[r2SCAN] CoBeB (Pnma): net spin moment = 0.00 Bohr magnetons per atom
[r²SCAN+rVV10] Ag₂ReCl₆ (R3̄): largest local moment = 1.77 μB, magnetization = 0.00 T, energy of the lowest non-ferromagnetic order relative to the ferromagnetic state = -21 meV per magnetic atom
[r2SCAN] CrP₂O₇ (P2₁): V/N = 12.3 Å^3/atom
[r²SCAN+U] NiPd₂Cl₆ (C2/m): E_f = -0.73 eV/atom
[r²SCAN+rVV10] SrBe₃O₄ (P6̄2c): calculated density = 3.67 g/cc, formation energy ΔEcp relative to the most competing phases = -4 meV per atom, energy of cohesion = 6.16 eV/atom
[r2SCAN] AcTh2P2 (I4/mmm): V/N = 30.5 Å^3/atom
[r²SCAN+U] MgMnSi₂O₆ (C2): largest local moment = 4.21 μB, magnetization = 0.00 T, energy of the lowest non-ferromagnetic order relative to the ferromagnetic state = -20.6 meV per magnetic atom
[r²SCAN+rVV10] CsPb₂CoO₆ (P3̄1m): V/N = 18.9 Å^3/atom
[PBE0] PdF2 (I41/amd): E_f = -1.35 eV/atom; vs lab value: PdF2 (phase not stated): formation enthalpy = -468.6 kJ/mol (298.15 K)
[r2SCAN] Li5B3O4F6 (P1): calculated density = 2.66 g/cc, energy of cohesion = 5.26 eV/atom
[r2SCAN] NiNb₂O₆ (P4₂/mnm): largest local moment = 1.64 μB, magnetization = 0.00 T, energy of the lowest non-ferromagnetic order relative to the ferromagnetic state = -8 meV per magnetic atom
[diffusion Monte Carlo on cohesion (with LDA's fixed nodes)] orthorhombic LiMgN: diffusion Monte Carlo cohesive energy = 3.44 eV/atom
[HSE06] Li₄SnS₄ (I4̄2m): calculated energy band gap = 3.87 eV; vs lab value: Li4SnS4 (orthorhombic, Pnma): band gap = 3.54 eV
[r²SCAN+rVV10] Cs₃RuO₄ (Imm2): E_f = -1.45 eV/atom
[r2SCAN] RbPbF₃ (R3̄): calculated density = 5.50 g/cc, energy of cohesion = 3.94 eV/atom
[r²SCAN+rVV10] CsTl3Te4 (I422): elastic shear modulus = 12 GPa, elastic modulus (E) = 31 GPa
[r²SCAN+rVV10] VO2F (C2): net spin moment = 0.00 Bohr magnetons per atom
[r2SCAN] Sr₂Al₂SiO₇ (P2₁): V/N = 13.5 Å^3/atom
[r²SCAN+U] MnFeIn₂O₆ (Pc): E_f = -1.85 eV/atom
[r2SCAN] Cs2O (Pnma): calculated density = 5.03 g/cc, energy of cohesion = 2.46 eV/atom; vs lab value: Cs2O (R-3m): density = 4.65 g/cm³, cohesive energy = 2.5 eV per atom
[HSE06] HgCd₃Se₂I₄ (Pm): calculated direct band gap = 2.86 eV, calculated density = 4.71 g/cc, formation energy ΔEcp relative to the most competing phases = 42 meV per atom
[r²SCAN+U] Ni₃HfB₂O₈ (P2₁/c): elastic shear modulus = 94.6 GPa, elastic modulus (E) = 241 GPa
[r²SCAN+rVV10] YFeO₃ (Pnma): calculated energy band gap = 1.23 eV; vs lab value: band gap = 2.6 eV (n-type)
[r2SCAN] Ca3(BO3)2 (R-3c): V/N = 11.5 Å^3/atom; vs lab value: volume = 11.60 Å³/atom (diffraction)
[r2SCAN] Y₃Ir₂PdSn₃ (P6̄2m): calculated density = 9.69 g/cc, formation energy ΔEcp relative to the most competing phases = 15 meV per atom, energy of cohesion = 5.42 eV/atom, density of states at the Fermi level = 0.38 per eV per atom
[r2SCAN] CoRh₂O₄ (Fd3̄m): largest local moment = 2.38 μB, magnetization = 0.00 T, energy of the lowest non-ferromagnetic order relative to the ferromagnetic state = -10 meV per magnetic atom; vs lab value: ordered moment = 3.11 μB (cubic spinel, for Co, 4 K, neutron powder diffraction)
[r2SCAN] LaAu₂ (P6/mmm): calculated density = 12.14 g/cc, energy of cohesion = 4.48 eV/atom, density of states at the Fermi level = 0.725 per eV per atom
[derived from G0W0 with the Bethe-Salpeter equation (from r²SCAN)] Cs2MgH4 (I4/mmm): calculated distance of the optical gap E_opt from 3.1 eV = 1.51 eV
[r²SCAN+U] K₂MgCoF₆ (P4/mmm): net spin moment = 0.00 Bohr magnetons per atom
[r2SCAN] CsAgO (Cmcm): E_f = -0.83 eV/atom
[PBE] Li2Pt (P6/mmm): calculated energy band gap = 0.00 eV
[r2SCAN] Th₃BC (C2/m): calculated density = 10.71 g/cc, formation energy ΔEcp relative to the most competing phases = 23 meV per atom, energy of cohesion = 6.65 eV/atom, density of states at the Fermi level = 0.82 per eV per atom